PbCl2-type thorium(IV) oxide
functional: r2SCAN
high-frequency dielectric constant ε<sub>∞</sub> (r2SCAN): 5.00
experiment: ThO2 (Fm-3m): electronic permittivity 4.7 (295 K, infrared ellipsometry)

Sr2InSbO6 in P21/c
functional: r2SCAN
high-frequency dielectric constant ε<sub>∞</sub> (r2SCAN): 3.94

LiYS2 in I41/amd
functional: r2SCAN
high-frequency dielectric constant ε<sub>∞</sub> (r2SCAN): 5.44

Tl<sub>2</sub>Hg<sub>3</sub>S<sub>4</sub> in C2/c
functional: r2SCAN
high-frequency dielectric constant ε<sub>∞</sub> (r2SCAN): 8.35

Mg<sub>2</sub>ZnTeO<sub>6</sub> in P-1
functional: r2SCAN
high-frequency dielectric constant ε<sub>∞</sub> (r2SCAN): 3.37

KI2O5F in P21
functional: r2SCAN
high-frequency dielectric constant ε<sub>∞</sub> (r2SCAN): 3.14

wurtzite gallium monoarsenide
functional: r2SCAN
high-frequency dielectric constant ε<sub>∞</sub> (r2SCAN): 10.93
experiment: GaAs (F-43m): electronic permittivity 10.9 (300 K)

Cd(NO3)Br in P1
functional: r2SCAN
high-frequency dielectric constant ε<sub>∞</sub> (r2SCAN): 3.40

BiGaO<sub>3</sub> in Cm
functional: r2SCAN
high-frequency dielectric constant ε<sub>∞</sub> (r2SCAN): 5.08

Ba<sub>2</sub>GeI<sub>6</sub> in P31m
functional: r2SCAN
high-frequency dielectric constant ε<sub>∞</sub> (r2SCAN): 4.90

Na<sub>2</sub>Ga<sub>2</sub>S<sub>3</sub> in C2/m
functional: r2SCAN
high-frequency dielectric constant ε<sub>∞</sub> (r2SCAN): 4.82

Li<sub>2</sub>MgH<sub>4</sub> in I4/mmm
functional: r2SCAN
high-frequency dielectric constant ε<sub>∞</sub> (r2SCAN): 3.52

S<sub>3</sub>O<sub>8</sub> in P1
functional: r2SCAN
high-frequency dielectric constant ε<sub>∞</sub> (r2SCAN): 2.39

La<sub>4</sub>MgO<sub>6</sub>Te in P4/mmm
functional: r2SCAN
high-frequency dielectric constant ε<sub>∞</sub> (r2SCAN): 5.26

Sr<sub>2</sub>BiTaO<sub>6</sub> in P2<sub>1</sub>/c
functional: r2SCAN
high-frequency dielectric constant ε<sub>∞</sub> (r2SCAN): 5.00

Cs2Ge2Br3Cl3 in P3m1
functional: r2SCAN
high-frequency dielectric constant ε<sub>∞</sub> (r2SCAN): 3.30